Calculations on RbScTe2 (No. 194) (-0.8% biaxial strain in the (0001) plane) with LDA yield an energy relative to the unstrained cell of 1.074 meV/atom and a mean in-plane stress, positive in tension of -0.551 GPa.
Calculations on TiSeTe (No. 164) with r2SCAN+rVV10 yield a lowest optical phonon at the zone centre (negative if imaginary) of 23.48 cm⁻¹.
With HSE06, we obtain for TaVPt6 (No. 65) (+2.4% biaxial strain in the (001) plane) a density of states within about 0.2 eV of the Fermi level of 0.423 states/eV per atom, a spin polarisation near the Fermi level of 21.05 %, a largest spin moment on one atom of 1.819 μB, an energy relative to the unstrained cell of 26.18 meV/atom and a mean in-plane stress, positive in tension of 10.96 GPa.
With r2SCAN, we obtain for ordered Zn0.4Cd0.6S0.2Se0.8 (No. 44) a static dielectric constant of 9.8.
Calculations on Li2AlBSe4 (No. 82) with r2SCAN yield a volume of 20.6 Å³/atom.
With HSEsol, we obtain for Lu2N (No. 166) (remark: without LO-TO splitting) a highest zone-center phonon of 428 cm-1.
With PBEsol, we obtain for Mg2Pt3Zn3 (No. 38) a formation energy of -0.61 eV/atom.
Calculations on CaLaAu2As2 (No. 164) with PBEsol yield a lowest optical phonon at the zone centre (negative if imaginary) of 50.37 cm⁻¹.
Calculations on orthorhombic CrB with MS-B86bl yield a volume of 8.3 Å³/atom. Experimentally, it has a volume of 8.55 Å³/atom (diffraction).
Calculations on Nb4W3Al (No. 47) with r2SCAN yield a volume of 16.8 Å³/atom.
With HSE06, we obtain for Ca3GeS4 (No. 25) a volume of 22.7 Å³/atom.
Calculations on Zr3In3Al2 (No. 189) (on the lattice of Ti3In3Al2) with HSE06 yield a density of states within about 0.2 eV of the Fermi level of 0.479 states/eV per atom.
Calculations on AgAlSe2 (R-3m) with HISS yield a calculated band gap of 2.23 eV. Experiment gives AgAlSe2 (I-42d) a band gap of 2.7 eV (powder, diffuse reflectance).
Calculations on Ti2Ru3PtAl2 (No. 123) with LDA yield a volume of 13.6 Å³/atom.
With PET-MAD-S 1.6+D3(BJ) (machine-learned potential), we obtain for ordered Mg0.25Cd0.25Zn0.5S (No. 121) a lowest optical phonon at the zone centre (negative if imaginary) of 76.96 cm⁻¹, a mean lattice thermal conductivity at 300 K of 11.21 W/(m K), a lattice thermal conductivity across the c axis at 300 K of 11.78 W/(m K), a lattice thermal conductivity along the c axis at 300 K of 10.09 W/(m K) and a mean lattice thermal conductivity at 300 K with a single isotope of each element of 11.67 W/(m K).
Calculations on V2AlC MAX phase (-1% uniaxial strain along [11-20]) with PBEsol yield a lowest optical phonon at the zone centre (negative if imaginary) of 110.4 cm⁻¹.